{"compound": "HfSSe", "space_group": "R3m, No. 160", "method": "DFT (LDA)", "remark": "doubtful: it includes the strain energy of another functional's geometry", "enthalpy of formation [eV atom⁻¹]": -1.3}
{"compound": "ordered Sc0.75In0.25N", "space_group": "R-3m, No. 166", "method": "LAK", "m_e* [mₑ]": 0.48}
{"compound": "Ge7C", "space_group": "C2/m, No. 12", "system": "ε_biax = +2.25% in the (001) plane", "method": "DFT-PBEsol", "mean atomic volume [Å3/atom]": 20}
{"compound": "WTiO5", "space_group": "Pm, No. 6", "method": "optB88-vdW", "computed band-gap energy [eV]": 1.3}
{"compound": "Al2TaTi", "space_group": "Pmmm, No. 47", "system": "3 GPa", "method": "SevenNet-0 (machine-learned potential)", "mean atomic volume [Å3/atom]": 16}
{"compound": "monoclinic hafnium oxide", "space_group": "P21/c, No. 14", "method": "GW (G0W0 from PBEsol)", "computed minimum direct band gap [eV]": 5.832, "measured": "smallest direct gap 5.61 eV (monoclinic, powder, 300 K, diffuse reflectance)"}
{"compound": "L10 NiFe", "system": "biaxially strained by +2% in the (001) plane, cell otherwise fixed", "method": "PET-OMat-S (machine-learned potential)", "E(ε) − E(0) [meV atom⁻¹]": 9.420, "mean in-plane stress (negative in compression) [GPa]": 6.492}
{"compound": "1T-hafnium disulfide", "space_group": "P-3m1, No. 164", "system": "[1-100] axis strained uniaxially by -2%", "method": "r²SCAN+D3(BJ)-ATM", "ε(0)": 25, "measured": "unstrained HfS2 (CdI2 type, P-3m1): static permittivity 20.5 (in the basal plane, 298 K, infrared reflectance)"}